IrRhAg2 intermetallic (P3m1) by PBEsol → lowest optical phonon at the zone centre (negative if imaginary) 56.64 cm⁻¹, resistivity from phonons at 300 K (in the basal plane) 11.32 μΩ cm, resistivity from phonons at 300 K (along c) 16.18 μΩ cm, electron-phonon coupling constant λ 0.305, electrons' mean free path at 300 K 7.905 nm
SnPb2Se2Te (I4/mmm) by PBEsol → formation energy -0.44 eV per atom
tetragonal AuCsBr3 perovskite (I4/mmm) by PET-OMAD-S+D3(BJ) (machine-learned potential) → volume 30.3 Å³ per atom
beryllium zinc sulfide (BeZnS2) (P3m1), (0001) in-plane biaxial strain of +1.5% by PBE → volume 17.7 Å³ per atom
Cu2O (Pn-3m), at 8 GPa by PBEsol → lowest optical phonon at the zone centre (negative if imaginary) 55.30 cm⁻¹
diamond (carbon), +1.6% uniaxial deformation along [001], cell otherwise fixed by PBE → lowest optical phonon at the zone centre (negative if imaginary) 1273 cm⁻¹
AlB2-type zirconium diboride (P6/mmm) by r2SCAN+SOC → calculated band gap 0.00 eV
zinc-blende InP (F-43m), +1% uniaxial strain along [111] by GFN1-xTB (tight binding) → energy relative to the unstrained cell 0.713 meV/atom, uniaxial stress, positive in tension 0.870 GPa
gallium aluminum phosphide (Ga2AlP3) (P3m1) by r²SCAN → volume 20.6 Å³ per atom
lutetium titanium nitride (LuTiN2) (P4/mmm) by PBE → volume 11.5 Å³ per atom
α-cristobalite SiO2 (P41212), at 1.5 GPa by HSE06@PBE → calculated band gap 7.59 eV [experiment: SiO2 (phase not stated) at ambient pressure: band gap = 9.0 eV (indirect)]
beryllium (P6_3/mmc), +2.4% uniaxial deformation along [0001], cell otherwise fixed by r²SCAN → calculated band gap 0.00 eV [experiment: unstrained Be (P63/mmc): band gap = 0 eV (a metal, no gap)]
8H-SiC (P63mc), started as P63mc (form 2) by PET-OMAD-S (machine-learned potential) → lattice thermal conductivity across the c axis at 300 K 395.5 W/(m K) [experiment: SiC (6H, P63mc): thermal conductivity = 490 W/(m K) (single crystal, in the basal plane, 300 K, high purity)]
LaPS4 (I-4) by RPBE → mean electron effective mass 0.47 electron masses
NiAs-type CuSn, -2% uniaxial deformation along [0001] by LDA (remark: doubtful) → uniaxial stress, positive in tension -3.182 GPa
hafnium germanide (Hf2Ge) (I4/mcm), at 6 GPa by PBE → density of states within about 0.2 eV of the Fermi level 0.378 states/eV per atom